Hf2VCN2 (Imm2), -1.5% biaxial strain in the (010) plane / WC (remark: not the ground state; doubtful) / DOS within ~0.2 eV of EF 0.485 states/eV per atom
rhombohedral CaCNSb (R3m), P = 1.5 GPa / PBEsol (remark: without LO-TO splitting) / highest optical phonon frequency at Γ 1731 1/cm
orthorhombic barium zirconium titanium oxide Ba2ZrTiO6 (Pmm2), +0.75% uniaxial strain parallel to [001] / PBEsol / strain energy 0.362 meV per atom / axial stress under uniaxial loading (tensile positive) 1.355 GPa
orthorhombic MgLiN / PBEsol / maximum first-shell bond length around magnesium 2.157 angstrom
trigonal MoTaS3Se (P3m1), +1% uniaxial strain parallel to [1-100] / LDA / DOS within ~0.2 eV of EF 0.437 states/eV per atom / strain energy 1.041 meV per atom / axial stress under uniaxial loading (tensile positive) 1.858 GPa
monoclinic chromium ruthenium phosphide Cr3Ru3P2 (Pm), +2% biaxial strain parallel to (010) / PBEsol / DOS within ~0.2 eV of EF 0.923 states/eV per atom / mean in-plane stress (negative in compression) 8.114 GPa
monoclinic scandium aluminum nitride Sc5Al2N7 (C2/m) / PBE / harmonic mean of the directional hole effective masses 0.403 m₀
rhombohedral sodium lithium niobium oxide NaLiNb2O6 (R3), +1.2% biaxial strain parallel to (0001) / PET-MAD-S 1.6 (machine-learned potential) / strain energy 2.092 meV per atom / mean in-plane stress (negative in compression) 2.345 GPa
rhombohedral perovskite AlLaO3, +1% biaxial strain parallel to (11-20) / mBJ (remark: doubtful) / electron band mass 3.38 m₀
Ca2ZnH6 (I4/mmm) / r2SCAN / electron band mass 0.47 m₀
In6AlN5As2 (R3m) / PET-OMat-S (machine-learned potential) (remark: without LO-TO splitting) / highest optical phonon frequency at Γ 530 1/cm
Al2Cu (C2/m), -1% biaxial strain in the (001) plane / r2SCAN / a-axis lattice constant 13.68 angstrom / b 2.744 angstrom / c lattice constant 4.686 angstrom / density ρ 4.645 g/cc / mean NN distance 2.584 angstrom / minimum distance from Al to its nearest neighbors 2.569 angstrom [experiment: unstrained Al2Cu (θ, tetragonal, I4/mcm): density 4.34 g/cm³]
monoclinic hafnium zirconium tungsten carbide Hf2ZrWC4 (C2/m), -1.5% biaxial strain parallel to (100) / SevenNet-l3i5 (machine-learned potential) / strain energy 7.973 meV per atom / mean in-plane stress (negative in compression) -7.119 GPa
rhombohedral Sn3PO4F3 (R3) / revTPSS / computed minimum vertical band gap 4.130 eV [experiment: band gap 4.31 eV (powder, 295 K, diffuse reflectance)]
trigonal tantalum niobium carbide TaNbC2 (P3m1) / PBEsol / DOS within ~0.4 eV of EF 0.326 states/eV per atom
orthorhombic magnesium hydride MgH2 (Imma), initialized in the C2/m phase / LDA / total energy with respect to the rutile-type structure 150.2 meV per atom
trigonal scandium indium gallium oxide ScInGa2O6 (P-3m1) / GW (G0W0@PBE) / computed band gap 3.6 eV
orthorhombic PdLi2P2O7 (Imma) / PBE / V/N 13 Å³/atom [experiment: volume 11.42 Å³/atom (diffraction)]
LiAg2 (P-62m), -3.6% uniaxial strain along [1-100] / r2SCAN / computed band gap 0.0 eV
Li2ZnOSe (P4/mmm) / PBE / compression modulus 74 GPa
GeSi3C3Sn (Pmm2), +1.5% uniaxial strain along [100] / PBE / DOS within ~0.2 eV of EF 0.150 states/eV per atom / axial stress under uniaxial loading (tensile positive) 3.631 GPa
hexagonal hafnium zirconium oxide HfZr5O6 (P-6) / PBEsol / V/N 13 Å³/atom
cubic Ga4AsP3 (P-43m), -2.4% uniaxial strain parallel to [110] / HSE06@PBE / computed minimum vertical band gap 1.768 eV
WC-type NbN / PBE / (ρλ)_c 80.87 10⁻¹⁶ Ω m²